Task: estimate the PET-OMat-S (machine-learned potential) result for Ti2Nb2VN5 in I4mm (+2% biaxial strain in the (100) plane).
Answer: elastic strain energy 11.26 meV per atom and mean in-plane stress σ∥ (positive = tensile) 8.590 GPa

Task: estimate the r²SCAN result for ZnSnO3 in R32.
Answer: theoretical VBM–CBM gap 1.72 eV
Measurements on ZnSnO3 (R-3) find an optical gap of 3.7 eV (at an unstated temperature, by optical absorption).

Q: What does PET-MAD-S 1.6 (machine-learned potential) give for γ-PtBi2?
A: The ΔE (vs. Pa-3 phase) is 55.79 meV per atom.

Task: estimate the revPBE result for HfTi3O8 in C2/m (+2.4% shear strain between [001] and [010]).
Answer: theoretical VBM–CBM gap 2.01 eV

Q: What does GGA-PBEsol give for WCr2Si6 in C222?
A: The cell volume per atom is 12.3 Å3/atom.

Q: What does GFN1-xTB (tight binding) give for 2H-WSe2 (+1.2% biaxial strain in the (0001) plane)?
A: The softest optical mode frequency at q = 0 (negative if unstable) is 22.05 cm-1.

Q: What does vdW-DF-C09 give for HfPdS4 in P2/m?
A: The cell volume per atom is 19.1 Å3/atom.

Q: What does GGA-PBE give for Na5CoSO2 in P4/mmm (-0.5% biaxial strain in the (001) plane) (remark: without LO-TO splitting)?
A: The ω_max(Γ) is 728 cm-1.

Q: What does PBE+D3(BJ) give for wurtzite CdS in P6_3mc?
A: The theoretical VBM–CBM gap is 1.16 eV.
In experiments on it, the band gap is 2.42 eV (wurtzite, at Γ).

Q: What does GGA-PBEsol give for Be3ZnO4 in Amm2 (+1.2% shear strain between [001] and [010])?
A: The electron effective mass m* is 0.47 m_0.

Q: What does GGA-PBE give for ordered Ga0.5Al0.5Sb in R3m?
A: The cell volume per atom is 30.1 Å3/atom.

Q: What does GGA-PBEsol give for CsCl-type RbBr?
A: The cell volume per atom is 33.8 Å3/atom.
Measurements on RbBr (Fm-3m) find a volume of 40.65 Å³/atom (diffraction).

Task: estimate the GGA-PBE result for RuNiSnSi in Pmn2_1 (+0.8% biaxial strain in the (100) plane).
Answer: electronic DOS in a window of about ±0.2 eV centered on the Fermi energy 0.445 states/eV per atom and mean in-plane stress σ∥ (positive = tensile) 0.969 GPa

Task: estimate the MACE-MPA-0 (machine-learned potential) result for TiTaN2 in R-3m.
Answer: formation energy -1.40 eV/atom

Q: What does GGA-PBEsol give for NbW2Ga6 in C222?
A: The electronic DOS in a window of about ±0.2 eV centered on the Fermi energy is 0.628 states/eV per atom.

Q: What does GGA-PBE give for WTiO4 in Cmmm (-1.5% biaxial strain in the (100) plane)?
A: The cell volume per atom is 10.8 Å3/atom.

Task: estimate the GLLB-SC result for PbAs2O6 in P-31m (at 7.5 GPa).
Answer: theoretical VBM–CBM gap 3.53 eV

Q: What does GFN1-xTB (tight binding) give for a sheet of WMoS4 (+0.5% uniaxial strain in its plane, at right angles to a shortest lattice vector)?
A: The elastic strain energy is 0.315 meV per atom and the 2D uniaxial stress σ (positive in tension) is 0.585 N/m.

Task: estimate the HSE06@PBE result for B6N5P in R32.
Answer: theoretical smallest direct gap 2.794 eV

Q: What does GGA-PBE give for ZrNb5N6 in R32 (at 3 GPa)?
A: The theoretical VBM–CBM gap is 0.00 eV.

Q: What does GGA-PBEsol give for ordered Ge0.8Si0.2 in Imma (-2.25% biaxial strain in the (010) plane)?
A: The longest Ge bond length in the first coordination shell is 2.438 angstrom and the (010) out-of-plane strain is 1.250 %.

Q: What does optB88-vdW give for InB5P6 in Amm2 (remark: doubtful: it includes the strain energy of another functional's geometry)?
A: The formation energy is 0.23 eV/atom.

Task: estimate the MACE-MPA-0+D3(BJ) (machine-learned potential) result for CaMg2Sb2 in P-3m1.
Answer: K0 44 GPa

Task: estimate the GGA-PBE result for ordered W0.5Mo0.5 in Cmmm.
Answer: softest optical mode frequency at q = 0 (negative if unstable) 139.4 cm-1